Q: What does SevenNet-l3i5 (machine-learned potential) give for Al2AsSb (space group R3m)?
A: The softest optical mode frequency at q = 0 (negative if unstable) is 43.58 cm⁻¹.

Q: What does TPSS give for rhombohedral Li₂NbO₆V (space group R-3, #148) (remark: doubtful)?
A: The conduction-band effective mass is 0.58 m_e.

Q: What does PET-OMAD-S (machine-learned potential) give for In2Al3P2As3 (space group Cm) (+1.6% uniaxial strain along [001])?
A: The energy difference ΔE with respect to the unstrained lattice is 1.938 meV/atom and the uniaxial stress (+ tensile, − compressive) is 1.667 GPa.

Q: What does DFT (PBE) give for orthorhombic CoNiPt₂ (space group Cmmm, #65) ((100) plane strained biaxially by +1.5%, remaining dimensions unchanged) (remark: not the ground state)?
A: The near-Fermi-level density of states (DOS, window half-width ≈ 0.4 eV) is 1.536 states/eV per atom and the maximum spin magnetic moment on a single atom is 1.927 μ_B.

Q: What does PBE+U give for AgInW2O8 (space group P2)?
A: The theoretical min. direct gap is 1.402 eV.
Experimentally, AgInW2O8 (P2/c) has a band gap of 3.12 eV (nanostructure, UV-vis diffuse reflectance).

Task: estimate the DFT (PBE) result for Zn2CdPb (space group F-43m).
Answer: average Fermi velocity 9.990 10⁵ m/s

Task: estimate the HSE06 hybrid DFT result for tetragonal ordered Ba₀.₅Sr₀.₅Ti₀.₅Hf₀.₅O₃ (space group I-4, #82).
Answer: theoretical energy band gap 4.13 eV

Q: What does DFT-LDA give for ZrTiNi2Si4 (space group Pm) (+1.5% biaxial strain in the (010) plane)?
A: The theoretical energy band gap is 0.00 eV.

Q: What does HSE06 hybrid DFT give for B1 MgO?
A: The theoretical energy band gap is 6.47 eV.
When it is measured, the band gap is 7.7 eV (direct, optical).

Q: What does r2SCAN+rVV10 give for LaBiAl2O6 (space group P42/mcm) (remark: doubtful: it includes the strain energy of another functional's geometry)?
A: The energy relative to the I-42m ordering is 3.484 meV/atom.

Q: What does DFT-LDA give for orthorhombic CaCl2 (space group Pnnm)?
A: The average volume per atom is 25.7 Å3/atom.
Measurements on it find a volume of 28.09 Å³/atom (diffraction).

Q: What does DFT (PBEsol) give for SnO2 (space group P3221) (on the lattice of TiO2)?
A: The nearest-neighbor distance averaged over all atoms is 1.954 angstrom and the mean bond length between the Sn site and its 4 nearest neighbours is 1.957 angstrom.

Q: What does SevenNet-0 (machine-learned potential) give for diamond cubic Si (space group Fd-3m)?
A: The empirically predicted hardness H_V is 7.720 GPa, the aggregate compressional wave velocity V_P is 8.524 km s⁻¹, the transverse sound velocity v_t of the polycrystalline aggregate is 4.727 km s⁻¹ and the Debye temperature derived from elastic moduli is 573.9 K.
In the lab, it shows a microindentation hardness of 1150 kgf/mm², a longitudinal speed of sound of 8.929 km/s (298 K, quasi-isotropic), a transverse speed of sound of 5.32 km/s (298 K, quasi-isotropic) and a Debye temperature of 640 K (diamond, 300 K).

Q: What does DFT (PBEsol) give for NiAl7 (space group P-6m2) (+2.25% biaxial strain in the (0001) plane)?
A: The near-Fermi-level density of states (DOS, window half-width ≈ 0.2 eV) is 0.386 states/eV per atom, the energy difference ΔE with respect to the unstrained lattice is 7.736 meV/atom and the avg. in-plane stress (+ = tension) is 3.520 GPa.

Q: What does r2SCAN meta-GGA give for rhombohedral ordered ZnSn₀.₅Ge₀.₅O₃ (space group R3, #146)?
A: The reciprocal of the direction-averaged inverse hole effective mass is 2.385 m_e.

Q: What does PET-OMat-S+D3(BJ) (machine-learned potential) give for hexagonal ordered W₀.₅Mo₀.₅SeTe (space group P-6m2, #187) ((0001) biaxial strain, ε = -0.75%)?
A: The average volume per atom is 21.7 Å3/atom.

Task: estimate the GFN1-xTB (tight binding) result for monoclinic ordered Hf₀.₂₅Ti₀.₇₅O₂ (space group P2/m, #10) ((001) plane strained biaxially by +2.4%, remaining dimensions unchanged).
Answer: theoretical min. direct gap 1.474 eV

Q: What does DFT (PBEsol) give for tetragonal FeMnNiPd (space group P4mm, #99)?
A: The near-Fermi-level density of states (DOS, window half-width ≈ 0.2 eV) is 0.704 states/eV per atom, the average Fermi velocity is 3.531 10⁵ m/s, the DOS spin polarization near E_F is -52.69 % and the maximum spin magnetic moment on a single atom is 3.412 μ_B.

Q: What does DFT (PBE) give for InAl3O6 (space group Cm)?
A: The mean bond length between the In site and its 4 nearest neighbours is 2.011 angstrom.

Q: What does DFT (PBE) give for rhombohedral CoPd (space group R-3m, #166)?
A: The net magnetization is 1.07 Bohr magnetons per atom.
In experiments on CoPd (alloy, Fm-3m), the saturation moment per atom is 1.165 μB (magnetic induction).

Q: What does rev-vdW-DF2 give for rhombohedral ordered KTa₀.₅Nb₀.₅O₃ (space group R3m, #160)?
A: The conduction-band effective mass is 0.49 m_e.

Q: What does DFT (PBE) give for a sheet of Cl₂Mn (lattice parameters set to MgCl₂ values)?
A: The conduction-band effective mass is 1.37 m_e.

Task: estimate the DFT (PBE) result for rhombohedral BrO₃Rb (space group R3m, #160) (lattice parameters set to CsO₃Br values) (remark: without LO-TO splitting).
Answer: ω_max(Γ) 758 cm⁻¹

Q: What does r2SCAN meta-GGA give for monoclinic O₅TaV (space group Pm, #6)?
A: The reciprocal of the direction-averaged inverse hole effective mass is 1.934 m_e.

Task: estimate the MACE-MPA-0 (machine-learned potential) result for BaAl2SnO6 (space group P4/mmm).
Answer: average volume per atom 11.3 Å3/atom

Q: What does MACE-MPA-0 (machine-learned potential) give for monoclinic ordered Ge₀.₂₅Si₀.₇₅O₂ (space group C2, #5) ((001) biaxial strain, ε = -0.8%)?
A: The average volume per atom is 15.4 Å3/atom.

Task: estimate the r2SCAN meta-GGA result for orthorhombic Al₂LaO₆Ti (space group Imm2, #44).
Answer: maximum spin magnetic moment on a single atom 0.907 μ_B

Task: estimate the DFT (PBEsol) result for cubic BaO₃Ti.
Answer: arithmetic mean of the Voigt and Reuss shear moduli 116.4 GPa, Hill-averaged Young's modulus 287.2 GPa, elastic constant C11 319.0 GPa, elastic constant C12 109.9 GPa and elastic constant C44 125.1 GPa
Experiment gives it a Young's modulus of 120 GPa (cubic, ceramic, above Tc), a C11 of 214 GPa (cubic), a C12 of 140 GPa (cubic) and a C44 of 119 GPa (cubic). Experiment gives BaO3Ti (tetragonal, P4mm) a shear modulus of 67 GPa (293 K, polycrystal average from single-crystal data).

Q: What does DFT (PBEsol) give for WPO5 (space group Pnma) (+1% biaxial strain in the (001) plane, other dimensions held) (remark: doubtful)?
A: The near-Fermi-level density of states (DOS, window half-width ≈ 0.4 eV) is 0.371 states/eV per atom.

Task: estimate the PET-OMAD-S (machine-learned potential) result for orthorhombic O₄TiW (space group Pmmm, #47) ((100) biaxial strain, ε = +3%).
Answer: energy difference ΔE with respect to the unstrained lattice 24.43 meV/atom and avg. in-plane stress (+ = tension) 11.74 GPa

Task: estimate the DFT-LDA result for tetragonal HfN₂Nb (space group P4/mmm, #123).
Answer: D_calc 11.58 g cm⁻³, nearest-neighbor distance averaged over all atoms 2.204 angstrom, lattice parameter a 3.116 angstrom, unit-cell parameter c 4.420 angstrom and mean bond length between the Nb site and its 6 nearest neighbours 2.206 angstrom

Task: estimate the r2SCAN meta-GGA result for triclinic Nb₂NiO₆ (space group P-1, #2) (lattice parameters set to NiV₂O₆ values).
Answer: maximum spin magnetic moment on a single atom 1.545 μ_B